| Crystal | Space group | Case | Functional | Remark | Mean atomic volume [A^3/atom] | measured |
|---|---|---|---|---|---|---|
| TaMnS4 | #10 | - | r²SCAN+rVV10 | - | 20.0 | - |
| Hf4CN3 | #221 | - | r2SCAN | - | 11.8 | - |
| VS2 | P63mc | - | r²SCAN+rVV10 | - | 17.6 | - |
| LaTi0.375Sc0.625O3 | Pnma | random alloy | r²SCAN+U | - | 13.1 | - |
| GaSBr | #29 | - | r²SCAN+rVV10 | - | 26.0 | - |
| SrZr0.875Sn0.125O3 | I4/mcm | random alloy | r2SCAN | The cell didn't keep the structure that is given, since the atoms of one kind of site moved 0.36 Å together, so its values are those of a distorted form | 13.8 | - |
| CuAlS1.5Se0.5 | #122 | random-alloy phase | r2SCAN | - | 19.1 | - |
| Sc0.75V0.25Ni2Sn | #225 | random-alloy phase | r2SCAN | - | 14.7 | - |
| Ba0.486Ca0.514F2 | Fm-3m | random alloy | r2SCAN | - | 16.4 | - |
| Gd0.375Y0.625TaO4 | C2/c | random alloy | r2SCAN | - | 12.4 | - |
| TiAt2 | #164 | - | r²SCAN+rVV10 | - | 36.1 | - |
| Ag2BeSiTe4 | I-4 | - | r²SCAN+rVV10 | - | 27.6 | - |
| Ta1.25V0.75O5 | C2/c | random alloy | r2SCAN | - | 11.3 | - |
| LaTiCrAl20 | #227 | random-alloy phase | r2SCAN | - | 16.7 | - |
| BiCO3 | #166 | - | r²SCAN+rVV10 | - | 13.3 | - |
| VSiO3 | #15 | - | r²SCAN+U | - | 10.5 | - |
| tetragonal scheelite bismuth vanadate | #88 | - | r2SCAN | - | 12.7 | BiVO4 (Pbcn): volume = 13.44 Å³/atom (diffraction) |
| Ge0.25Sn0.75S | #62 | random-alloy phase | r²SCAN+rVV10 | - | 23.8 | - |
| Sr3V1.5P0.5O8 | #166 | random-alloy phase | r2SCAN | - | 13.7 | - |
| Nb4TaC5 | #71 | - | r2SCAN | - | 11.2 | - |
| ZnMgO2 | #166 | - | r2SCAN | - | 9.5 | - |
| As0.733Sb1.267Te3 | #166 | random-alloy phase | r²SCAN+rVV10 | - | 31.4 | - |
| clinopyroxene ZnCaGe2O6 | - | - | r2SCAN | - | 11.9 | volume = 12.01 Å³/atom (298 K, diffraction) |
| Mg3BN3 | P63/mmc | - | r2SCAN | - | 12.4 | volume = 12.46 Å³/atom (diffraction) |
| barium antimonate | #162 | - | r2SCAN | - | 15.8 | volume = 15.59 Å³/atom (294 K, diffraction) |
| Cd0.75Pb0.25Se | #186 | random-alloy phase | r²SCAN+rVV10 | The cell didn't keep the structure that is given, since its atoms moved up to 1.0 Å from their sites, so its values are those of a distorted form | 29.7 | - |
| ThRb8O6 | #148 | - | r²SCAN+rVV10 | - | 22.0 | - |
| Ni3Ge0.25Ga0.75 | #221 | random-alloy phase | r2SCAN | - | 11.1 | - |
| Zn0.625Mg0.375GeO3 | #148 | random-alloy phase | r2SCAN | - | 9.8 | - |
| Zn0.75Cd0.25TiO3 | #148 | random-alloy phase | r2SCAN | - | 10.7 | - |
| CuAlTe2 | I-42d | - | r²SCAN+rVV10 | - | 27.0 | - |
| AgInTe1.25S0.75 | #122 | random-alloy phase | r²SCAN+rVV10 | - | 29.6 | - |